Calculated properties

Crystal & Symmetry & System & Method & Remark & Result & experiment \\
\hline
Ga$_2$AlPAs$_2$ & Imm2 & - & MGGAC & - & hole mass (harmonic mean over directions) 0.290 m_e & - \\
SnPb$_5$S$_2$Te$_4$ & Cm & - & HSE06 hybrid DFT & - & energy of formation -0.44 eV/atom & - \\
ZrTiBr$_8$ & P2 & - & optB88-vdW & - & energy of formation -1.67 eV/atom & - \\
In$_2$Bi & P6$_3$/mmc & - & r2SCAN meta-GGA & without LO-TO splitting & top optical phonon 99 cm-1 & - \\
Mg$_2$AgZn$_2$Hg & C2/m & +0.75% equibiaxial strain in (001) & HSE06 hybrid DFT & without LO-TO splitting & top optical phonon 240 cm-1 & - \\
Rb$_2$TeF$_4$Br$_2$ & I4/mmm & - & DFT (PBEsol) & - & elastic Debye temperature 119.1 K & - \\
RbMnSe$_2$ & I-4m2 & - & HSE06 hybrid DFT & - & density of states within about 0.2 eV of the Fermi level 0.277 states/eV per atom; spin polarisation near the Fermi level 100 %; largest spin moment on one atom 4.391 μB & - \\
CuAu$_2$AsS$_4$ & I-42m & - & r2SCAN meta-GGA & - & lowest optical phonon at the zone centre (negative if imaginary) -59.76 cm⁻¹ & - \\
chalcopyrite MgSiN2 & I-42d & at 10 GPa & WC & - & calculated band gap 3.45 eV & MgSiN2 (wurtzite-type superstructure, orthorhombic, Pna21) at ambient pressure: band gap = 5.6 eV (powder, X-ray absorption and emission spectroscopy) \\
Ba$_2$NiSbO$_6$ & Fm-3m & - & PET-OMAD-S (machine-learned potential) & - & volume 12.8 Å³/atom & - \\
NaLuPoTe & R3m & 1/1 superlattice & r2SCAN meta-GGA & - & mean electronic relative permittivity 7.140; long-wavelength refractive index (mean over directions) 2.672 & - \\
CuHg$_2$InSe$_4$ & I-42m & - & N12 & without LO-TO splitting & top optical phonon 192 cm-1 & - \\
MgGa$_2$HfO$_6$ & R3 & - & DFT (PBEsol) & - & lowest optical phonon at the zone centre (negative if imaginary) 140.2 cm⁻¹ & - \\
Ti$_2$PtAu & P4/mmm & - & DFT (PBEsol) & - & elastic constant C13 152.5 GPa; elastic constant C33 307.6 GPa; elastic constant C44 113.1 GPa; Drude plasma energy (mean over directions) 5.745 eV; Drude plasma energy (in the basal plane) 5.638 eV; Drude plasma energy (along c) 5.952 eV & - \\
Ba3PtO4 & I4/mmm & -1% biaxial strain in the (001) plane & DD-r²SCANH & - & calculated band gap 3.50 eV & - \\
Cs$_2$TlVSe$_4$ & I-42m & - & DFT (PBEsol) & - & energy of formation -0.87 eV/atom & - \\
K$_2$PtAs$_2$ & Cmcm & - & DFT (PBEsol) & - & volume 27.3 Å³/atom & - \\
ScZrTaO$_6$ & P4$_2$nm & +1.2% equibiaxial strain in (001) & MACE-MPA-0+D3(BJ) (machine-learned potential) & - & lowest optical phonon at the zone centre (negative if imaginary) 56.43 cm⁻¹ & - \\
BaN2Ti & P4/nmm & - & GLLB-SC & - & calculated smallest direct gap 1.942 eV & - \\
AlF2O6ScSe2 & Pm & - & r²SCAN+D3(BJ)-ATM & - & mean electron mass 1.60 m_e & - \\
Sc2PO & R-3m & - & DFT-LDA & - & resistivity times mean free path, ρλ (in the basal plane) 13.87 10⁻¹⁶ Ω m²; resistivity times mean free path, ρλ (along c) 11.09 10⁻¹⁶ Ω m² & - \\
PtSSe & P-3m1 & - & vdW-DF3-opt2 & - & density of states within about 0.2 eV of the Fermi level 0.141 states/eV per atom & - \\
Li2ZnSnS2Se2 & C2 & - & HSE06 hybrid DFT & - & hole mass (harmonic mean over directions) 0.565 m_e & - \\
Sr$_3$Bi$_2$Se$_4$Te$_2$ & R-3m & - & r²SCAN+D3(BJ) & - & mean electron mass 0.21 m_e & - \\